## B20 manganese silicide
DFT-PBEsol results
cell volume per atom: 11 Å^3/atom
experimental value: volume 11.82 Å³/atom (diffraction)

## NiO3Zr in R-3
rigid-ion Morse (force field) results
cell volume per atom: 12 Å^3/atom